α-MnMoO4 (C2/m) | r²SCAN+U | lowest zone-centre optical mode frequency 20 cm⁻¹
BaCo2(PO4)2 (P-3) | r²SCAN+U | volume 15.4 Å^3/atom; vs measured: volume = 15.01 Å³/atom (diffraction)
monoclinic WMgYNaO6 (P21) | HSE06 | theoretical Eg (direct) 5.13 eV
Sr4Ga3Ge (Amm2) | r²SCAN | volume 30.5 Å^3/atom